{"compound": "Fe12Co3Ni", "space_group": "Pm-3m", "method": "HSE06", "calculated electronic band gap [eV]": 0.0}
{"compound": "HfFe₄Al₈", "space_group": "I4/mmm, No. 139", "system": "at 5 GPa", "method": "r²SCAN+rVV10", "density of states within about 0.4 eV of the Fermi energy [states/eV per atom]": 0.413, "spin polarisation in the vicinity of the Fermi level [%]": -23.91, "largest local spin magnetic moment μ_spin [μ_B]": 1.735}
{"compound": "Cu₄Cd₃PbBi₄", "space_group": "P4̄3m, No. 215", "method": "PET-OMAD-S (machine-learned potential)", "ΔEf [eV/atom]": 0.1}
{"compound": "Ce2CuRh5B2", "space_group": "I4/mmm", "method": "optPBE-vdW", "remark": "doubtful: it includes the strain energy of another functional's geometry", "ΔEf [eV/atom]": -0.6}
{"compound": "BaInVF₆", "space_group": "P312, No. 149", "method": "r2SCAN", "V/N [Å^3/atom]": 19}
{"compound": "Pb₂ScBiO₆", "space_group": "Fm3̄m, No. 225", "method": "LAK", "ΔEf [eV/atom]": -1.8}
{"compound": "tribromofluoromethane", "space_group": "Pnma, No. 62", "system": "at 6 GPa", "method": "TASK", "remark": "doubtful", "me* [mₑ]": 3.05}
{"compound": "BaFe4O7", "space_group": "P63/m", "system": "+1.5% uniaxial strain along [1-100]", "method": "r2SCAN", "remark": "not the ground state", "V/N [Å^3/atom]": 14, "experiment": "unstrained BaFe4O7 (P63/m): volume = 13.27 Å³/atom (diffraction)"}
{"compound": "Ag₂PbHfO₄", "space_group": "P6̄m2, No. 187", "method": "r2SCAN", "me* [mₑ]": 0.46}
{"compound": "SrNiCuZn", "space_group": "R3m", "method": "PBEsol", "ΔEf [eV/atom]": -0.2}
{"compound": "NbTi2O6", "space_group": "P-31m", "method": "WC", "magnetic moment per atom [μB per atom]": 0.0}
{"compound": "CaLa2Zn6", "space_group": "P6/mmm", "method": "PBEsol", "density of states within about 0.2 eV of the Fermi energy [states/eV per atom]": 0.746}